{"compound": "Be2Sb2O5", "space_group": "C2/c", "method": "r2SCAN", "heat of formation [eV atom⁻¹]": -1.9}
{"compound": "MgSc2S4", "space_group": "C2/m", "method": "r2SCAN+rVV10", "heat of formation [eV atom⁻¹]": -2.0}
{"compound": "PaRuSn", "space_group": "Pnma", "method": "r2SCAN", "volume per atom [A^3/atom]": 22}
{"compound": "LuSF", "space_group": "R-3m", "method": "r2SCAN", "volume per atom [A^3/atom]": 18, "lab value": "volume = 18.72 Å³/atom (diffraction)"}
{"compound": "Ba(BF4)F", "space_group": "P3", "method": "HSE06", "theoretical direct gap Eg^dir [eV]": 9.29}
{"compound": "BaPo(BO3)2", "space_group": "R-3", "method": "PBEsol", "theoretical direct gap Eg^dir [eV]": 3.46}
{"compound": "LiYZnAl", "space_group": "F-43m", "method": "r2SCAN", "heat of formation [eV atom⁻¹]": -0.3}
{"compound": "Li3VO4", "space_group": "P-43m", "method": "r2SCAN", "ρ_calc [g/cm^3]": 2.70, "E_compound − E_competing phases [meV per atom]": 25, "cohesive energy Ec [eV atom⁻¹]": 5.12}
{"compound": "C11b NbSi2", "space_group": "I4/mmm", "method": "r2SCAN+rVV10", "net spin moment [μ_B/atom]": 0.0}
{"compound": "Ir4PtBe7", "space_group": "P4/mmm", "method": "r2SCAN+rVV10", "net spin moment [μ_B/atom]": 0.0}
{"compound": "PdIBr", "space_group": "P21/c", "system": "gap: HSE06, wavelength: 589, thickness: 500", "method": "r2SCAN", "theoretical Kane parameter Ep for the transition across the lowest direct bandgap [eV]": 0.67}
{"compound": "Ca4GeS5", "space_group": "Imm2", "method": "HSE06", "heat of formation [eV atom⁻¹]": -1.9}
{"compound": "V2Re2OsSi", "space_group": "Cmmm", "method": "r2SCAN", "volume per atom [A^3/atom]": 13}
{"compound": "NaLi2PdAu2", "space_group": "P4/mmm", "method": "r2SCAN", "net spin moment [μ_B/atom]": 0.0}
{"compound": "Hf3ZrPb2C2", "space_group": "P3m1", "method": "r2SCAN", "width of the energy window where the principal components of Re ε differ in sign [eV]": 0.00, "CIELAB chroma C*ab": 1, "lightness L*": 76, "redness (a*)": -1, "colour coordinate b*": 0.00, "lowest plasma energy Ep over electric-field directions [eV]": 2.48}
{"compound": "Li2Ag3H", "space_group": "P-3m1", "method": "optB86b-vdW", "theoretical energy band gap [eV]": 0.0}